| formula | space group | system | method | remark | computed E_gap [eV] | measured |
|---|---|---|---|---|---|---|
| ZrP2O6F2 | P-3m1 | two-dimensional (2D) nanosheet, 3 layers | r2SCAN-L | - | 4.46 | - |
| RhCsSe2 | P-3m1 | - | HSE06 | - | 1.85 | - |
| Zn4Eu2SiGe3 | Amm2 | - | PBEsol | - | 0.00 | - |
| SnLi2F6 | P4_2/mnm | - | r²SCAN | - | 6.13 | - |
| In2AlAsSb2 | P1 | - | HSE06 | - | 0.74 | - |
| Sn2Ir2ZrHf | Pmn2_1 | - | PBEsol | - | 0.00 | - |
| La6GeSe5(010) surface | C2/m | 19.3 Å film | HSE06 | - | 0.00 | - |
| AuRuLa4(010) surface | C2/c | 12.7 Å film | HSE06 | - | 0.00 | - |
| A15 SnTa3 | - | - | HSEsol | - | 0.00 | band gap = 0 eV (A15, a metal, no gap) |
| Au2Zn2In | P4/mbm | (100) surface, 3.9 Å film | rev-vdW-DF2 | - | 0.00 | - |
| InZr4Hf | P2/m | - | HISS | - | 0.00 | - |
| RuPS(001) surface | P2_1/c | 10.8 Å film | HISS | - | 1.07 | - |
| Co2EuP2 | I4/mmm | - | r²SCAN | doubtful: it relaxed to a cell whose proportions differ from the given one's by over 8% | 0.00 | band gap = 0 eV (a metal, no gap) |
| Sn3PdLa3Ge2(10-10) surface | P-62m | 6.6 Å film | BEEF-vdW | - | 0.00 | - |
| ordered Ga0.75Al0.25As | Fmm2 | - | TASK | - | 1.94 | Ga0.75Al0.25As (alloy, F-43m): band gap = 1.81 eV (film, 300 K, direct, reflectivity) |
| Pd2YMg | P4/mmm | - | r²SCAN | - | 0.00 | - |
| GdP | Fm-3m | - | OFR2 | - | 0.00 | - |
| Hg2BeTe3(100) surface | Cmc2_1 | 6.5 Å film | HSE06 | - | 2.06 | - |
| Ir4Ti4Zr5 | I4/m | - | HSE06 | - | 0.00 | - |
| Ga2Ge2TeS | P2/m | - | TASK | doubtful: the cells may differ in a second way, such as a distortion that only some of them made, so their differences needn't come from the stated change | 1.14 | - |
| Cd6MgZnS8 | Pm | - | r²SCAN | - | 1.83 | - |
| MgNi2In4 | R-3m | (10-11) surface, 3.7 Å film | HSE06 | - | 0.00 | - |
| Na5InO4 | Pmmn | (010) surface, 7.6 Å film | HSE06 | - | 2.58 | - |
| In3BNP3 | Cm | - | B3LYP | - | 1.07 | - |
| Al2C(11-20) surface | P6_3/mmc | 9.3 Å film | r²SCAN | doubtful: the gap is so narrow that the bands may be crossed or inverted | 0.09 | - |
| Zn2CdSe3(010) surface | Cc | 18.4 Å film | mBEEF | - | 1.93 | - |
| Ga2PtHf2(100) surface | C2/m | 9.0 Å film | HISS+SOC | - | 0.00 | - |
| AlYMgGe2(11-20) surface | P3m1 | 8.5 Å film | HISS | - | 0.57 | - |
| Sn2Al2Ba3 | - | film with its surfaces parallel to the (100) planes, about 11 Å thick, with In for the outermost Al | HSE06 | - | 0.00 | - |
| PtKRbTe2 | Imm2 | - | AM05 | - | 0.76 | - |
| Ta2CuO6(100) surface | P-1 | 14.6 Å film | HSE06 | not the ground state | 3.35 | bulk Ta2CuO6 (phase not stated): band gap = 2.4 eV |
| PbO | P6_3mc | two-dimensional (2D) nanosheet, 1 layer | HSE06 | - | 3.34 | bulk PbO (tetragonal alpha-PbO (litharge), P4/nmm): band gap = 1.8 eV (single crystal, reflectivity) |